Simulation summary

AuRbCsF6 [Cm]; HSE06; calculated direct band gap 2.62 eV; bandgap calculated with spin–orbit coupling (SOC) 2.58 eV
SnZrNiS3 [Cmcm]; HSE06; calculated direct band gap 0.32 eV; bandgap calculated with spin–orbit coupling (SOC) 0.31 eV; calculated smallest same-k valence-to-conduction gap with SOC 0.32 eV
InBiK2Br6 [R3]; r2SCAN+rVV10; calculated direct band gap 1.89 eV; bandgap calculated with spin–orbit coupling (SOC) 0.87 eV
C10H4Cl4N2O2 [C2/c]; r2SCAN+rVV10; calculated direct band gap 2.97 eV
yttrium scandate (YScO3) [P6_3cm]; HSE06; calculated direct band gap 4.87 eV; bandgap calculated with spin–orbit coupling (SOC) 4.86 eV; vs experimental value: YScO3 (amorphous): band gap 6.0 eV (film)
AuRbSe [Cmcm]; r2SCAN+rVV10; calculated direct band gap 2.41 eV; bandgap calculated with spin–orbit coupling (SOC) 2.00 eV
TiTlRb2I6 [P-1]; HSE06; calculated direct band gap 2.42 eV; bandgap calculated with spin–orbit coupling (SOC) 2.25 eV
GaGeI3 [Cmcm]; HSE06; calculated direct band gap 2.35 eV; bandgap calculated with spin–orbit coupling (SOC) 2.05 eV; calculated smallest same-k valence-to-conduction gap with SOC 2.13 eV
Pa2O4S [R-3m]; HSE06; calculated direct band gap 2.56 eV; bandgap calculated with spin–orbit coupling (SOC) 2.08 eV; calculated smallest same-k valence-to-conduction gap with SOC 2.22 eV
Hg2PCl [Pmma]; r2SCAN+rVV10; calculated direct band gap 1.41 eV; bandgap calculated with spin–orbit coupling (SOC) 1.48 eV
NbSbO4 [P-1]; HSE06; calculated direct band gap 3.48 eV; bandgap calculated with spin–orbit coupling (SOC) 3.46 eV; calculated smallest same-k valence-to-conduction gap with SOC 3.47 eV; vs experimental value: NbSbO4 (Pna21): band gap 3.1 eV (powder)
RaLi3P2 [C2/m]; HSE06; calculated direct band gap 1.23 eV; bandgap calculated with spin–orbit coupling (SOC) 1.05 eV; calculated smallest same-k valence-to-conduction gap with SOC 1.24 eV
KLiBaH4 [Cmcm]; HSE06; calculated direct band gap 4.37 eV; bandgap calculated with spin–orbit coupling (SOC) 3.92 eV
NaFeCl14 [P1]; HSE06; calculated direct band gap 1.62 eV
HfZr3O8 [I-42m]; GW (G0W0 from r2SCAN); calculated direct band gap 6.27 eV; QP weight at the VBM 0.77; quasiparticle renormalization factor Z at the CBM 0.82; bandgap calculated with spin–orbit coupling (SOC) 6.23 eV; calculated smallest same-k valence-to-conduction gap with SOC 6.27 eV
NbCoNaSe3 [P2_1/m]; HSE06; calculated direct band gap 1.12 eV
CsSeS [P-1]; HSE06; calculated direct band gap 1.79 eV; bandgap calculated with spin–orbit coupling (SOC) 1.64 eV
C14H15ClN2O [P-1]; r2SCAN+rVV10; calculated direct band gap 2.29 eV
CeCa4N4 [C2/m]; HSE06; calculated direct band gap 1.28 eV; bandgap calculated with spin–orbit coupling (SOC) 1.12 eV
NbI2F2 [Immm]; HSE06; calculated direct band gap 2.86 eV; bandgap calculated with spin–orbit coupling (SOC) 2.72 eV; calculated smallest same-k valence-to-conduction gap with SOC 2.73 eV
AuNa2Sb [Cmcm]; HSE06; calculated direct band gap 0.72 eV; bandgap calculated with spin–orbit coupling (SOC) 0.53 eV; calculated smallest same-k valence-to-conduction gap with SOC 0.61 eV
RuBrCl6 [C2/c]; HSE06; calculated direct band gap 1.51 eV
NpLiNa2I6 [R3]; HSE06; calculated direct band gap 3.52 eV
UTlCl4 [C2/c]; HSE06; calculated direct band gap 0.84 eV
C2H6PONSCl2 [P-1]; HSE06; calculated direct band gap 5.34 eV; bandgap calculated with spin–orbit coupling (SOC) 5.15 eV
AgO2F [C222_1]; HSE06; calculated direct band gap 2.43 eV
Sn3BF9 [P2_1/c]; HSE06; calculated direct band gap 5.44 eV; bandgap calculated with spin–orbit coupling (SOC) 5.37 eV; calculated smallest same-k valence-to-conduction gap with SOC 5.41 eV
SrGeS2 [Pmc2_1]; HSE06; calculated direct band gap 1.39 eV; bandgap calculated with spin–orbit coupling (SOC) 1.35 eV
AlEu2SbO7 [Imma]; r2SCAN; calculated direct band gap 0.11 eV; bandgap calculated with spin–orbit coupling (SOC) 0.12 eV
CrNiNa2F7 [Imma]; HSE06; calculated direct band gap 5.41 eV
NaTl2PaSe4 [P2/m]; HSE06; calculated direct band gap 1.94 eV; bandgap calculated with spin–orbit coupling (SOC) 1.22 eV; calculated smallest same-k valence-to-conduction gap with SOC 1.64 eV
silver gallium oxide (AgGaO2) [R3m]; HSE06; calculated direct band gap 2.61 eV; bandgap calculated with spin–orbit coupling (SOC) 1.78 eV; vs experimental value: AgGaO2 (3-layer polytype, R-3m): band gap 2.5 eV (powder, diffuse reflectance); AgGaO2 (β, Pna21): band gap 2.1 eV